Experimentally, unstrained SnTe (Fm-3m) has a volume of 31.55 Å³/atom (diffraction).
Q: What does r²SCAN give for rock-salt SnTe (+1.5% biaxial strain in the (001) plane)?
A: The atomic volume is 33 Å^3/atom.

Experimentally, Al (Fm-3m) has a volume of 16.60 Å³/atom (diffraction).
Task: estimate the r2SCAN+D3(BJ) result for dhcp Al [P63/mmc].
Answer: atomic volume 16 Å^3/atom

Q: What does SevenNet-0 (machine-learned potential) give for rhombohedral ordered ZnSn₀.₅Ge₀.₅O₃ [#146] (-1% uniaxial strain along [0001])?
A: The atomic volume is 11 Å^3/atom.

Q: What does GGA-PBEsol give for orthorhombic IrRu₂MoO₈ [#44] (at 10 GPa)?
A: The atomic volume is 10 Å^3/atom.